First-principles data

| Formula | Space group | System | Method | Remark | Result | experimental value |
|---|---|---|---|---|---|---|
| GaIn2P3 | P3m1, #156 | - | DFT-PBEsol | - | Debye temperature derived from elastic moduli 326.0 K | - |
| VNbN2 | P-6m2, #187 | on the lattice of HfNbN2 | revPBE | - | calculated E_g 0.0 eV | - |
| In2AlP3 | Imm2, #44 | - | DFT (LDA) | - | directionally averaged hole effective mass (harmonic mean) 0.221 m_e | - |
| palladium ditelluride | P-3m1, #164 | - | PET-OMAD-S (machine-learned potential) | - | stiffness matrix element C44 30.62 GPa; VRH Poisson's ratio 0.336; longitudinal wave velocity of the polycrystalline aggregate 3.663 km s⁻¹; polycrystalline shear wave velocity 1.822 km s⁻¹; Debye temperature derived from elastic moduli 211.8 K | Debye temperature = 212 K (layered transition metal dichalcogenide, single crystal, calorimetric, relaxation calorimetry) |
| lithium fluoride | Fm-3m, #225 | +0.5% uniaxial strain along [001] | DFT-PBEsol | - | V/N 8 A^3/atom | unstrained LiF (Fm-3m): volume = 8.17 Å³/atom (diffraction) |
| NbMo | P4/nmm | 4 + 4 superlattice | DFT-PBEsol | - | ab-plane electron-phonon resistivity at 300 K 6.341 micro-ohm cm; ρ_c (phonon-limited, 300 K) 10.45 micro-ohm cm; dimensionless electron–phonon coupling λ_el-ph 0.346; electron mean free path at 300 K 10.96 nm | - |
| wurtzite zinc selenide | P6_3mc, #186 | - | HSE03 | - | calculated E_g 2.3 eV | band gap = 2.8 eV (wurtzite) |
| chalcopyrite NaPN2 | I-42d | - | DFT-PBEsol | - | stiffness matrix element C33 161.7 GPa; stiffness matrix element C44 116.0 GPa; VRH Poisson's ratio 0.237; longitudinal wave velocity of the polycrystalline aggregate 8.885 km s⁻¹; polycrystalline shear wave velocity 5.213 km s⁻¹; Debye temperature derived from elastic moduli 777.2 K | - |
| tetragonal magnesium fluoride | - | - | DFT-PBEsol | without LO-TO splitting | ω_max(Γ) 500 cm-1 | highest zone-centre phonon = 511.2 cm⁻¹ (rutile, single crystal, 300 K, Raman spectroscopy) |
| Ti2HfC3 | I4/mmm, #139 | - | DFT (LDA) | - | bulk modulus K 270 GPa | - |
| LaZn | Pm-3m | on the lattice of YZn | PET-OMAD-S (machine-learned potential) | - | stiffness matrix element C11 71.68 GPa; stiffness matrix element C12 94.93 GPa; stiffness matrix element C44 45.45 GPa | - |
| GaAl2N3 | P3m1 | -1% biaxial strain in the (0001) plane | PBEsol on HSE06 bands + spin-orbit coupling | - | electron mobility averaged over all directions at 300 K 469.5 cm²/(V s); average electron mobility in the strained plane at 300 K 453.5 cm²/(V s); electron mobility μ_e normal to the strain plane at 300 K 501.5 cm²/(V s); μ_h (300 K, directional average) 31.31 cm²/(V s); hole mobility at 300 K averaged over directions in the strained plane 46.06 cm²/(V s); out-of-plane hole mobility at 300 K (normal to the strain plane) 1.809 cm²/(V s) | - |
| magnesium cyanamide | R-3m, #166 | - | DFT-PBEsol | - | electron effective mass 0.95 m_e | - |
| Ti | P6/mmm | at 8 GPa | MEAM (force field) | - | lowest Γ-point phonon frequency excluding acoustic modes (imaginary reported as negative) 61.73 cm-1 | - |
| marcasite-type OsP2 | Pnnm | - | DFT-r2SCAN | - | calculated E_g 0.9 eV | band gap = 1.13 eV (powder, 298 K, diffuse reflectance) |
| CaAlSiH | P3m1, #156 | -1% biaxial strain in the (0001) plane | HSE06@PBE | - | calculated E_g 0.8 eV | - |